Computed values

[PBE] Mn3Ir (P63/mmc), +1.5% uniaxial strain along [1-100]: mean transverse strain = -0.406 %
[TPSS] AuInSeTe (P3m1, #156), at 4 GPa: volume = 28.9 Å³ per atom
[r2SCAN+rVV10] W2SSeTe2 (P3m1), at 0.5 GPa: lattice constant a = 3.379 Å, lattice constant c = 13.36 Å, density = 9.225 g/cm³, mean distance to the nearest neighbour = 2.564 Å, shortest distance from W to its first shell of neighbours = 2.439 Å, longest distance from W to its first shell of neighbours = 2.716 Å
[PET-MAD-S 1.6+D3(BJ) (machine-learned potential)] Sb2Te3 (R-3m, #166): lowest optical phonon at the zone centre (negative if imaginary) = 51.62 cm⁻¹
[SevenNet-l3i5 (machine-learned potential)] PbS2 (I4/mcm, #140), +0.5% biaxial strain in the (100) plane: volume = 24.4 Å³ per atom
[PBEsol] AlSb (F-43m): volume = 29.2 Å³ per atom; vs experimental value: volume 28.86 Å³/atom (diffraction)
[PBE+D3(BJ)] ordered In0.5Ga0.5Te (P-6m2, #187): shear modulus (Hill average) = 15.16 GPa, Young's modulus (Hill average) = 37.85 GPa, elastic constant C11 = 60.05 GPa, elastic constant C12 = 18.12 GPa, elastic constant C13 = 11.88 GPa
[PBEsol] HfNiSi2 (Pmn21, #31): density of states within about 0.2 eV of the Fermi level = 0.294 states/eV per atom